Computed values

HgCH$_3$Cl [P2$_1$/m, monoclinic]; HSE06 hybrid DFT; computed minimum direct band gap: 5.61 eV
chalcopyrite CaGeN$_2$; DFT (PBE); computed minimum direct band gap: 2.65 eV
vacancy-ordered double perovskite rubidium hexachlorostannate; HSE06 hybrid DFT; computed minimum direct band gap: 3.89 eV [experimental value: optical gap = 4.42 eV (powder, diffuse reflectance)]
Si$_2$B$_2$O$_7$ [Cm, monoclinic]; HSE06 hybrid DFT; computed minimum direct band gap: 7.53 eV; density: 1.54 g/cm³; decomposition energy (negative if stable): 15 meV atom⁻¹
La$_2$Mn$_2$SiO$_7$ [P$\bar{4}$2$_1$m, tetragonal]; HSE06 hybrid DFT; computed minimum direct band gap: 4.00 eV; density: 5.10 g/cm³
post-perovskite CaPtO$_3$; HSE06 hybrid DFT; computed minimum direct band gap: 3.23 eV
Rb$_3$ScF$_6$ (rubidium hexafluoroscandate) [R$\bar{3}$, rhombohedral]; HSE06 hybrid DFT; computed minimum direct band gap: 8.67 eV
Ca2ZrO4 [Pbam]; HSE06 hybrid DFT; computed minimum direct band gap: 5.47 eV
O3-NaRhO$_2$ [R$\bar{3}$m, rhombohedral]; HSE06 hybrid DFT; computed minimum direct band gap: 3.37 eV [experimental value: band gap = 1.8 eV (298 K, UV-vis diffuse reflectance)]
TlLuF$_4$ [I4/mcm, tetragonal]; r2SCAN meta-GGA; computed minimum direct band gap: 3.51 eV
LiAc$_2$TaO$_6$ [I4/m, tetragonal]; r2SCAN meta-GGA; computed minimum direct band gap: 4.50 eV
K$_2$Ge$_2$O$_3$ [I2$_1$3, cubic]; r2SCAN meta-GGA; computed minimum direct band gap: 2.01 eV
Mg$_3$BeSe$_4$ [P$\bar{4}$3m, cubic]; HSE06 hybrid DFT; computed minimum direct band gap: 3.67 eV; density: 3.47 g/cm³; decomposition energy (negative if stable): 52 meV atom⁻¹
PtSeS [Pnma, orthorhombic]; HSE06 hybrid DFT; computed minimum direct band gap: 1.22 eV
Li$_2$PbF$_6$ (lithium hexafluoroplumbate) [P$\bar{3}$1m, trigonal]; HSEsol; computed minimum direct band gap: 5.76 eV; computed band gap including spin-orbit coupling: 5.65 eV; density: 5.59 g/cm³; decomposition energy (negative if stable): -51 meV atom⁻¹
Mg$_3$GeS$_4$ [Cmmm, orthorhombic]; HSE06 hybrid DFT; computed minimum direct band gap: 2.80 eV